Computed values

| Compound | Symmetry | measured | Theory | Atomic volume [Å^3/atom] |
|---|---|---|---|---|
| ZrAuAl<sub>2</sub> | Cmcm, orthorhombic | - | DFT-PBEsol | 18 |
| magnesium tetraboride (MgB<sub>4</sub>) | Pnma, orthorhombic | volume 9.04 Å³/atom (diffraction) | PET-MAD-S 1.6 (machine-learned potential) | 9 |
| PdCu2Au2 | C2/m | - | EAM (force field) | 15 |
| Cd<sub>2</sub>Zn<sub>4</sub>S<sub>2</sub>TeSe<sub>3</sub> | C2, monoclinic | - | PET-OMat-S (machine-learned potential) | 23 |
| PtPdNi<sub>6</sub> | Pmm2, orthorhombic | - | EAM (force field) | 12 |
| CuSn<sub>4</sub> | P4/nbm, tetragonal | - | DFT-r2SCAN | 24 |
| Hf<sub>3</sub>B<sub>2</sub> | P4/mbm, tetragonal | - | PET-OMat-S (machine-learned potential) | 15 |
| TiNi<sub>2</sub>Te<sub>3</sub> | P2<sub>1</sub>/m, monoclinic | - | rev-vdW-DF2 | 22 |
| lithium orthoantimonate (Li<sub>3</sub>SbO<sub>4</sub>) | P2/c, monoclinic | volume 9.49 Å³/atom (293 K, diffraction) | DFT-PBEsol | 9 |
| Y2SSe2 | C2/m | - | mBEEF | 28 |
| AuSn3Sb | P21/c | - | DFT-r2SCAN | 28 |
| GaAl<sub>2</sub>As<sub>3</sub> | Cm, monoclinic | - | DFT-r2SCAN | 23 |
| PdGeS<sub>2</sub>Se | C2/m, monoclinic | - | rev-vdW-DF2 | 22 |
| strontium tellurate (SrTeO<sub>4</sub>) | Pbcn, orthorhombic | volume 15.40 Å³/atom (295 K, diffraction) | MACE-MPA-0 (machine-learned potential) | 16 |
| cristobalite-type germanium dioxide | P4<sub>1</sub>2<sub>1</sub>2, tetragonal | GeO2 (P42/mnm): volume 9.20 Å³/atom (diffraction) | DFT-r2SCAN | 15 |
| A15 Nb<sub>3</sub>Te | - | - | DFT-HSE06 | 18 |